{"formula": "ZnCd₃S₄", "sg": "P-43m, #215", "xc": "WC", "remark": "doubtful: it includes the strain energy of another functional's geometry", "ΔE_mix vs. F-43m ZnS and F-43m CdS [meV per atom]": 9.732}
{"formula": "RuNi₂Zn₃", "sg": "P4/mmm, #123", "xc": "MACE-MPA-0 (machine-learned potential)", "remark": "without LO-TO splitting", "highest optical phonon frequency at Γ [1/cm]": 205}
{"formula": "In5AlAs2Sb4", "sg": "P3m1", "xc": "r2SCAN+SOC", "ΔEf [eV per atom]": -0.27}
{"formula": "La2STeH2", "sg": "P-3m1", "xc": "PBEsol", "maximum zone-centre phonon frequency ω_max of the modelled cell [1/cm]": 1033}
{"formula": "Ag4Pd4Ge", "sg": "I4/mmm", "xc": "BLYP", "D(E) averaged from about 0.2 eV below to about 0.2 eV above EF [states/eV per atom]": 0.391}
{"formula": "Zr₃W₂", "sg": "I4/mmm, #139", "xc": "revTPSS", "remark": "doubtful: it includes the strain energy of another functional's geometry", "ΔEf [eV per atom]": 0.23}
{"formula": "SrSnSe₂", "sg": "R-3m, #166", "xc": "evGW@r2SCAN", "calculated energy gap [eV]": 1.74}
{"formula": "Au₂Pd₂In", "sg": "C2/m, #12", "xc": "SevenNet-l3i5 (machine-learned potential)", "remark": "without LO-TO splitting", "highest optical phonon frequency at Γ [1/cm]": 152}
{"formula": "barium metaniobate", "sg": "C2/m, #12", "case": "uniaxially strained by -2.4% along [001]", "xc": "HISS+SOC", "calculated energy gap [eV]": 5.79, "lab value": "unstrained BaNb2O6 (C2221): band gap 3.77 eV (powder, diffuse reflectance)"}
{"formula": "fluorite-type PtSn2", "sg": "Fm-3m", "xc": "r2SCAN+SOC", "atomic volume [Å³ per atom]": 22.6, "lab value": "volume 22.25 Å³/atom (diffraction)"}
{"formula": "Ta₄GaC₂As", "sg": "P-6m2, #187", "xc": "LDA", "ΔEf [eV per atom]": -0.61}
{"formula": "Zn₇STe₆", "sg": "R-3m, #166", "xc": "optB88-vdW", "remark": "doubtful", "D(E) averaged from about 0.4 eV below to about 0.4 eV above EF [states/eV per atom]": 0.361}
{"formula": "Sc4S", "sg": "R-3m", "case": "at 2 GPa", "xc": "r²SCAN", "atomic volume [Å³ per atom]": 22.2}
{"formula": "ZrPtZn", "sg": "Cmcm", "xc": "r²SCAN", "D(E) averaged from about 0.2 eV below to about 0.2 eV above EF [states/eV per atom]": 0.490, "polarization-averaged intraband plasma energy [eV]": 4.411, "directionally averaged resistivity–mean free path product [10⁻¹⁶ Ω m²]": 12.99}
{"formula": "MgZnCdBeSe₄", "sg": "I-4, #82", "xc": "GW (G₀W₀@r2SCAN)", "calculated smallest direct gap [eV]": 3.265}
{"formula": "Mn₂GaC", "sg": "C2/m, #12", "xc": "r²SCAN", "remark": "without LO-TO splitting", "highest optical phonon frequency at Γ [1/cm]": 609}